compound & symmetry & theory & local spin moment on Ni [Bohr magnetons] & measured \\
\hline
cubic NiS$_2$ & - & r²SCAN & 1.31 & ordered moment 1.205 μB (for Ni, 1.5 K, time-of-flight neutron powder diffraction) \\
NiPS$_3$ & C2/m & r2SCAN-L & 1.34 & ordered moment 1.05 μB (monoclinic layered honeycomb, for Ni, quoted from earlier experiment) \\
NiCO3 & R-3c & revTPSS & 1.60 & ordered moment 1.9 μB (for Ni, at 4.5 K, by neutron diffraction, on a powder) \\
penroseite (NiSe$_2$) & - & r²SCAN & 1.23 & - \\